First-principles data

At the DFT (PBEsol) level, HfSnO₄ (hafnium tin oxide) (space group P2₁/c, No. 14) shows a computed min. direct gap of 2.545 eV.
According to DFT (PBEsol), 24R-SiC (space group R3m) (+3% biaxial strain in the (0001) plane, other dimensions held) has a computed min. direct gap of 2.674 eV. Experimentally, unstrained SiC (3C, F-43m) has a smallest direct gap of 6.0 eV (298 K).
According to HSE06@PBE, a 2D sheet of ordered PbS₀.₅Se₀.₅ (on the lattice of Sn2SSe) (remark: doubtful: the k-points may have missed a band edge, or a crossing of bands) has a computed min. direct gap of 1.232 eV.
According to rVV10, a sheet of GeSb2S2Te2 (+1.6% biaxial strain in its plane) has a computed min. direct gap of 0.834 eV.
According to HSE06@PBE, Y₃AlN₄ (yttrium aluminum nitride) (space group Cm, No. 8) has a computed min. direct gap of 2.865 eV.
According to optB88-vdW, ordered Ge₀.₅Sn₀.₅S₀.₇₅Se₀.₂₅ (space group Pm, No. 6) has a computed min. direct gap of 1.045 eV.
At the HSE06@PBE level, ordered In₀.₂₅Ga₀.₇₅BO₃ (space group R32, No. 155) shows a computed min. direct gap of 4.320 eV.
According to DFT (PBEsol), Ba₃ZrTi₂O₉ (barium zirconium titanium oxide) (space group P4mm, No. 99) (-3.6% biaxial strain in the (001) plane) has a computed min. direct gap of 2.333 eV.
At the DFT (PBEsol) level, ordered Hf₀.₂₅Ti₀.₇₅O₂ (space group Cm, No. 8) shows a computed min. direct gap of 3.004 eV.
According to HSE06@PBE, SnGeSi2O8 (space group Immm) (at 12 GPa) has a computed min. direct gap of 5.027 eV.
At the HSE06 hybrid DFT level, boron phosphide (space group P6̄m2, No. 187) shows a computed min. direct gap of 1.246 eV. Measurements on BP (F-43m) find a smallest direct gap of 4.25 eV (film, photo- and electroreflectance).
At the HSE06 hybrid DFT level, Li₂CdSiTe₄ (space group I4̄, No. 82) (+6.75% shear strain between [100] and [001]) shows a computed min. direct gap of 2.429 eV.
According to DFT (PBEsol), a 2D sheet of In₂GaSe₃ (indium gallium selenide) (+0.5% uniaxial strain along a shortest lattice vector) has a computed min. direct gap of 1.726 eV.
According to DFT (PBEsol), BaCdAsF (space group P4/nmm) has a computed min. direct gap of 0.898 eV.
According to HSE06 hybrid DFT, MoSSe (space group P3̄m1, No. 164) has a computed min. direct gap of 2.089 eV.
According to DFT (PBE), hafnium carbide (space group R3m, No. 160) has a computed min. direct gap of 0.767 eV.